DFT (LDA) run on C3HFTe3 in P21/c, at p = 4 GPa finished: D(E) averaged from about 0.4 eV below to about 0.4 eV above EF = 0.158 states/eV per atom
DFT (LDA) run on VW3Se8 in Pmm2 finished: D(E) averaged from about 0.4 eV below to about 0.4 eV above EF = 0.320 states/eV per atom
AM05 run on Bi2Al3P3S3 in Pmm2, in the In2Al3P3S3 lattice finished: D(E) averaged from about 0.4 eV below to about 0.4 eV above EF = 0.210 states/eV per atom
DFT-r2SCAN run on copper metagermanate in P21/c, +3% biaxial (001) strain at constant perpendicular cell length finished: D(E) averaged from about 0.4 eV below to about 0.4 eV above EF = 0.462 states/eV per atom, energy relative to the unstrained structure = 17.26 meV/atom, average in-plane stress (tensile positive) = 8.606 GPa
optPBE-vdW run on SrCuNiP2 in F222, chemically ordered, I-4m2 finished: D(E) averaged from about 0.4 eV below to about 0.4 eV above EF = 0.336 states/eV per atom
DFT-HSE06 run on TaSn3S2Se6 in P3m1 finished: D(E) averaged from about 0.4 eV below to about 0.4 eV above EF = 0.153 states/eV per atom
rVV10 run on Nb2Mo3Se10 in Cm (remark: doubtful: the average over energy may be far from the value at the Fermi level itself, and can even change the other way) finished: D(E) averaged from about 0.4 eV below to about 0.4 eV above EF = 0.353 states/eV per atom
DFT-r2SCAN run on TaMo15 in Pm-3m, +1% (001) biaxial strain finished: D(E) averaged from about 0.4 eV below to about 0.4 eV above EF = 0.570 states/eV per atom, average in-plane stress (tensile positive) = 5.557 GPa
DFT-r2SCAN run on PbHg3Te4 in Pm (remark: doubtful: a label or description may not fit the structure that was computed) finished: D(E) averaged from about 0.4 eV below to about 0.4 eV above EF = 0.218 states/eV per atom, E − E(Amm2 ordering) = -0.003 meV/atom
optB88-vdW run on Nb3Mo13 in Amm2 (remark: doubtful) finished: D(E) averaged from about 0.4 eV below to about 0.4 eV above EF = 0.540 states/eV per atom
DFT-HSE06 run on GaB5N3Sb3 in Cm finished: D(E) averaged from about 0.4 eV below to about 0.4 eV above EF = 0.107 states/eV per atom
optPBE-vdW run on Al7N5P2 in R3m finished: D(E) averaged from about 0.4 eV below to about 0.4 eV above EF = 0.101 states/eV per atom
DFT-HSE06 run on Hf10PdPt in C2/m finished: D(E) averaged from about 0.4 eV below to about 0.4 eV above EF = 0.841 states/eV per atom
DFT-r2SCAN run on Ir21B6Sn2 in Fm-3m, at p = 5 GPa finished: D(E) averaged from about 0.4 eV below to about 0.4 eV above EF = 0.618 states/eV per atom
DFT-r2SCAN run on Ag5Te2Se in C2/c, -1.2% (001) biaxial strain (remark: doubtful: the average over energy may be far from the value at the Fermi level itself, and can even change the other way) finished: D(E) averaged from about 0.4 eV below to about 0.4 eV above EF = 0.356 states/eV per atom
DFT-r2SCAN run on Ti6CuRhPt4 in Fmmm finished: D(E) averaged from about 0.4 eV below to about 0.4 eV above EF = 1.002 states/eV per atom
rVV10 run on Mn2FePd9 in P-3m1 finished: D(E) averaged from about 0.4 eV below to about 0.4 eV above EF = 0.893 states/eV per atom, spin polarisation in the vicinity of the Fermi level = -6.88 %, largest local magnetic moment (spin contribution) = 3.821 μB
OFR2 run on ordered Zr0.2Ti0.8Se2 in P-3m1, at p = 4 GPa finished: D(E) averaged from about 0.4 eV below to about 0.4 eV above EF = 0.328 states/eV per atom
DFT-r2SCAN run on Cu3IrIn8 in Pm-3m, at p = 1.5 GPa (remark: doubtful) finished: D(E) averaged from about 0.4 eV below to about 0.4 eV above EF = 0.395 states/eV per atom
DFT-HSE06 run on Al2Ga2N2PAs in Amm2, Amm2 configuration, 50% heteroatomic pairs finished: D(E) averaged from about 0.4 eV below to about 0.4 eV above EF = 0.050 states/eV per atom
vdW-DF2 run on In3N2Sb in P31m, [0001] axis strained uniaxially by +2% finished: D(E) averaged from about 0.4 eV below to about 0.4 eV above EF = 0.240 states/eV per atom
r2SCAN+SOC run on AgCu3Se2 in C2/m finished: D(E) averaged from about 0.4 eV below to about 0.4 eV above EF = 0.113 states/eV per atom
r2SCAN+SOC run on Hf6SnBi2 in P-62c finished: D(E) averaged from about 0.4 eV below to about 0.4 eV above EF = 0.593 states/eV per atom
HSE06+D3(BJ) run on TaMo3Se6Te2 in Cm, +2% uniaxial strain along [100], other dimensions held finished: D(E) averaged from about 0.4 eV below to about 0.4 eV above EF = 0.305 states/eV per atom
DFT-PBEsol run on YbMnSb2 in P4/nmm, 90° magnetic spiral (remark: 4f moments left out) finished: D(E) averaged from about 0.4 eV below to about 0.4 eV above EF = 0.667 states/eV per atom, largest local magnetic moment (spin contribution) = 3.078 μB, energy relative to the ferromagnetically initialized state = -31.18 meV per Mn atom; vs observed: YbMnSb2 (orthorhombic Pnma): ordered moment 3.17 μB (single crystal, for Mn, single-crystal neutron diffraction)
DFT-PBEsol run on Hf2NiCu3AlGa in P3m1, +0.75% biaxial strain in the (0001) plane finished: D(E) averaged from about 0.4 eV below to about 0.4 eV above EF = 0.428 states/eV per atom, energy relative to the unstrained structure = 1.503 meV/atom, average in-plane stress (tensile positive) = 2.303 GPa
mBEEF run on CoRhNi10 in I4/mmm, strained +2.25% in shear between [001] and [110] finished: D(E) averaged from about 0.4 eV below to about 0.4 eV above EF = 1.001 states/eV per atom, spin polarisation in the vicinity of the Fermi level = -71.43 %, largest local magnetic moment (spin contribution) = 2.074 μB
DFT-r2SCAN run on HfZr2Co9 in R-3m finished: D(E) averaged from about 0.4 eV below to about 0.4 eV above EF = 1.390 states/eV per atom
MS-PBEl run on HfTaNb2O8 in C2/m finished: D(E) averaged from about 0.4 eV below to about 0.4 eV above EF = 0.498 states/eV per atom
DFT-PBEsol run on InSb3Al4N8 in R3m, in the InGa3Al4N8 lattice finished: D(E) averaged from about 0.4 eV below to about 0.4 eV above EF = 0.195 states/eV per atom
r2SCAN+D3(BJ) run on InB7P6As2 in P3m1, -0.8% (0001) biaxial strain finished: D(E) averaged from about 0.4 eV below to about 0.4 eV above EF = 0.101 states/eV per atom, energy relative to the unstrained structure = 2.289 meV/atom, average in-plane stress (tensile positive) = -3.199 GPa
DFT-r2SCAN run on InGa6Sb5As2 in R3m, -3% (0001) biaxial strain finished: D(E) averaged from about 0.4 eV below to about 0.4 eV above EF = 0.030 states/eV per atom, energy relative to the unstrained structure = 21.86 meV/atom, average in-plane stress (tensile positive) = -4.318 GPa